DFT (PBEsol) run on baddeleyite-type hafnia (remark: doubtful) finished: volume = 11 Å³ per atom [lab value: volume 11.53 Å³/atom (diffraction)]
MACE-MPA-0 (machine-learned potential) run on CsKGe2Cl6 in P4/mmm, at 1.5 GPa finished: volume = 28 Å³ per atom
SCAN run on cesium thallium iodide (CsTlI2) in P-3m1, #164 finished: volume = 50 Å³ per atom
DFT (PBE) run on barium titanium tin oxide (Ba3Ti2SnO9) in Cmmm, #65 finished: volume = 14 Å³ per atom
DFT (PBEsol) run on CdO3SZn3 in Pm, #6, +1.5% biaxial strain parallel to (001) finished: volume = 15 Å³ per atom
r2SCAN meta-GGA run on wurtzite CdTe in P63mc finished: volume = 35 Å³ per atom [lab value: CdTe (F-43m): volume 34.01 Å³/atom (diffraction)]
DFT-LDA run on ClLi4P in R-3m, #166, +2% biaxial strain parallel to (0001) finished: volume = 18 Å³ per atom
DFT-LDA run on κ-Fe3AlC in Pm-3m (remark: doubtful) finished: volume = 10 Å³ per atom
DFT (PBEsol) run on GaIn3P3Sb in Pmm2, #25 finished: volume = 26 Å³ per atom
SevenNet-l3i5 (machine-learned potential) run on cerium hexaboride in Pm-3m, #221 finished: volume = 10 Å³ per atom [lab value: volume 10.11 Å³/atom (100 K, diffraction)]
DFT (PBEsol) run on CdHgSSe in R3m, -4.5% biaxial strain in the (0001) plane finished: volume = 26 Å³ per atom
PET-OMat-S (machine-learned potential) run on AsGaInP in R3m, #160, -0.5% biaxial strain parallel to (0001) finished: volume = 25 Å³ per atom